HSE06 gives ZrWGeSi3 in P4mm a cell volume per atom of 15 Å³/atom.
r2SCAN predicts that AlAs2Ga2Sb in P3m1 has a minimum optical phonon frequency ω_min at the Γ point (imaginary modes negative) of 51.89 cm^-1, an orientation-averaged phonon thermal conductivity at 300 K of 26.09 W m-1 K-1, a lattice thermal conductivity perpendicular to the c axis at 300 K of 27.61 W m-1 K-1, a κL along the c axis at 300 K of 23.04 W m-1 K-1 and a Tr(κL)/3 at 300 K with zero isotopic mass variance of 26.65 W m-1 K-1.
r2SCAN predicts that In2Te5 in I4/m (-3% biaxial strain in the (001) plane) has a lattice strain Δd/d0 of the (001) planes of 0.923 %.
MN12-SX gives lithium niobite (LiNbO2) (+2% uniaxial strain along [11-20]) a calculated bandgap energy of 2.3 eV.
r2SCAN gives InV3 in P4/mmm a cell volume per atom of 15 Å³/atom.
r2SCAN predicts that CdCu2SSe3Sn in Cm (+3% uniaxial strain along [010], other dimensions held) (remark: without LO-TO splitting) has a highest optical phonon frequency at Γ of 301 cm^-1.
r2SCAN+rVV10 predicts that AgAl2LiTe4 in I-42m (remark: doubtful) has an electron band mass of 0.20 m₀.
r2SCAN predicts that ordered In0.25Ga0.75As0.5Sb0.5 in Amm2 has a ΔEf of -0.3 eV/atom.
HSEsol predicts that Cd2MgO6Zn3 in P1 has a calculated minimum direct energy gap of 1.954 eV.
r2SCAN+SOC gives MoPt2-type Pt2V in Immm (-1.5% biaxial strain in the (010) plane) a mean density of states in a window of roughly ±0.2 eV centred on EF of 0.644 states/eV per atom, an average vF of 4.855 10⁵ m/s, a total energy per atom referenced to zero strain of 7.021 meV atom⁻¹ and a ⟨σ∥⟩ (tension positive) of -5.288 GPa.
r2SCAN+rVV10 predicts that ordered In0.6Ga0.4As0.2Sb0.8 in R3m has a cell volume per atom of 31 Å³/atom.
optB88-vdW predicts that 3R-MoSe2 (-1.6% uniaxial strain along [0001]) has a calculated bandgap energy of 0.8 eV. When MoSe2 (R3m) is measured, the optical gap is 1.54 eV (nanostructure, 1 layer, photoluminescence).
PBE0 predicts that Ba4ClHN2 in R-3m has a cell volume per atom of 26 Å³/atom.
r2SCAN predicts that HfMo4Sc in F-43m (at 2.5 GPa) has a calculated bandgap energy of 0.0 eV.
PBEsol gives CdO6PtSn2 in Cmmm (-1.5% uniaxial strain along [001]) a mean density of states in a window of roughly ±0.2 eV centred on EF of 0.074 states/eV per atom, a total energy per atom referenced to zero strain of 1.950 meV atom⁻¹ and a σ_uniaxial (tensile > 0) of -3.282 GPa.
HSE12 gives OsRuSe4 in P21/c a calculated bandgap energy of 1.0 eV.
GLLB-SC gives Al2As3B in P3m1 (at 1.5 GPa) a calculated minimum direct energy gap of 0.852 eV.
PBEsol gives Rb2TiCl4Br2 in I4/mmm (+0.8% biaxial strain in the (001) plane) a calculated bandgap energy of 1.7 eV.
PBEsol predicts that Na3As-type Na3P has a cell volume per atom of 23 Å³/atom. Experiment gives Na3P (P63/mmc) a volume of 23.32 Å³/atom (165 K, diffraction).
LDA gives ordered CaSe0.25Te0.75 in Cmmm a ΔEf of -1.8 eV/atom.
SCAN0 predicts that YGaSe3 in R3m (on the lattice of YInSe3) has a calculated minimum direct energy gap of 1.655 eV.
r2SCAN+D3(BJ) gives FrAu2CuS2 in C2/m a mean electronic dielectric constant ε∞ of 4.965 and a mean long-wavelength refractive index of 2.228.
LDA gives ScAlPAs in Cm a calculated minimum direct energy gap of 1.487 eV.
HSE06 predicts that A15 Cr3Si (-1.2% biaxial strain in the (110) plane) has a minimum optical phonon frequency ω_min at the Γ point (imaginary modes negative) of 225.7 cm^-1.
PBEsol gives AlO8V2Y in I-4 a minimum optical phonon frequency ω_min at the Γ point (imaginary modes negative) of -151.1 cm^-1, a mean electronic dielectric constant ε∞ of 5.639, a mean long-wavelength refractive index of 2.375 and a ne − no of -0.144.
r2SCAN gives IrNaS2 in R-3m (remark: doubtful: two programs disagree under PBEsol) a κL along the c axis at 300 K of 2.026 W m-1 K-1.
PBEsol predicts that Zn3Si in Pmm2 (on the lattice of Cu3Si) has an average nearest-neighbor distance of 2.480 Å and an avg. NN distance at the Zn site (12 neighbors) of 2.544 Å.
r2SCAN gives ordered Mg0.25Hg0.375Zn0.375Te in P3m1 a calculated minimum direct energy gap of 0.515 eV.
HSE06 gives ordered Mg0.4Cd0.4Hg0.2Te in R3m (at 4.5 GPa) a minimum optical phonon frequency ω_min at the Γ point (imaginary modes negative) of 16.24 cm^-1.
PBEsol gives AlAs3Ga3N in Pm a cell volume per atom of 19 Å³/atom.
LDA gives ordered CaS0.75Se0.25 in P4/mmm a calculated bandgap energy of 2.1 eV.
PBEsol predicts that STe2Zn3 in P3m1 has an electron band mass of 0.11 m₀.